When ZnCoON (P4/nmm) is calculated with r2SCAN meta-GGA, the atomic volume is 11.8 Å3/atom.

When Bi1 O3 Y1 (R3c) is calculated with r2SCAN meta-GGA, the atomic volume is 15.9 Å3/atom.

When Bi1 La1 O4 (P21/c) is calculated with r2SCAN meta-GGA, the atomic volume is 14.9 Å3/atom.

We ran r2SCAN meta-GGA on Fe1 S6 Ti3 (P-31c) and found that its atomic volume is 18.0 Å3/atom.

When Ce7 Ir3 (P63mc) is calculated with r2SCAN meta-GGA, the atomic volume is 26.7 Å3/atom.

When Ba2 S3 (I41md) is calculated with r2SCAN+rVV10, the atomic volume is 28.5 Å3/atom.

When Ba1 Ga2 Ge1 S6 (P1) is calculated with r2SCAN meta-GGA, the atomic volume is 23.7 Å3/atom.

We ran r2SCAN meta-GGA on AgMg2InS4 (Cm) and found that its atomic volume is 23.6 Å3/atom.

When ScV3O9 (C2/c) is calculated with r2SCAN meta-GGA, the atomic volume is 16.4 Å3/atom.

We ran r2SCAN+rVV10 on Bi2 Ca2 Se5 (P-3m1) and found that its atomic volume is 27.8 Å3/atom.

When Mg1 O6 Sr2 W1 (I4/m) is calculated with r2SCAN meta-GGA, the atomic volume is 12.4 Å3/atom.

We ran r2SCAN+U on double perovskite Sr2ErMoO6 and found that its atomic volume is 13.7 Å3/atom.

When Al1 Sb1 is calculated with r2SCAN+rVV10, the atomic volume is 29.2 Å3/atom. As measured, it has a volume of 28.86 Å³/atom (diffraction).

We ran r2SCAN meta-GGA on δ-YH2 (Fm-3m) and found that its atomic volume is 11.7 Å3/atom. Experimentally, it has a volume of 11.71 Å³/atom (diffraction).

We ran r2SCAN meta-GGA on K1 Li1 O4 S1 (P63) and found that its atomic volume is 14.1 Å3/atom. In the lab, it shows a volume of 14.12 Å³/atom (diffraction).

We ran r2SCAN meta-GGA on Cu2 O5 S2 Sc2 Sr3 (I4/mmm) and found that its atomic volume is 15.3 Å3/atom. When it is measured, the volume is 15.42 Å³/atom (diffraction).

When spinel CuInSnS4 (Imma) is calculated with r2SCAN meta-GGA, the atomic volume is 20.8 Å3/atom.

We ran r2SCAN+rVV10 on Cu2 Hg1 Se4 Sn1 (Pmn21) and found that its atomic volume is 24.3 Å3/atom. Experiment gives Cu2 Hg1 Se4 Sn1 (I-42m) a volume of 24.25 Å³/atom (diffraction).

When SnPO3F (P21/c) is calculated with r2SCAN+rVV10, the atomic volume is 14.5 Å3/atom. In the lab, SnPO3F (P21/c) shows a volume of 14.88 Å³/atom (diffraction).

We ran r2SCAN meta-GGA on O3 Pb2 (Pnma) and found that its atomic volume is 15.0 Å3/atom. As measured, O3 Pb2 (P21/c) has a volume of 15.28 Å³/atom (diffraction).

We ran r2SCAN meta-GGA on O7 Ti2 Y2 (C2/m) and found that its atomic volume is 14.7 Å3/atom. When O7 Ti2 Y2 (Fd-3m) is measured, the volume is 11.70 Å³/atom (293 K, diffraction).

We ran r2SCAN meta-GGA on Sr4Sn4O11 (P1) and found that its atomic volume is 14.2 Å3/atom.

When BiNiTeO6 (P-31c) is calculated with r2SCAN+U, the atomic volume is 12.5 Å3/atom.

When K4CaU3O12 (Im-3m) is calculated with r2SCAN meta-GGA, the atomic volume is 15.9 Å3/atom. As measured, it has a volume of 15.76 Å³/atom (diffraction).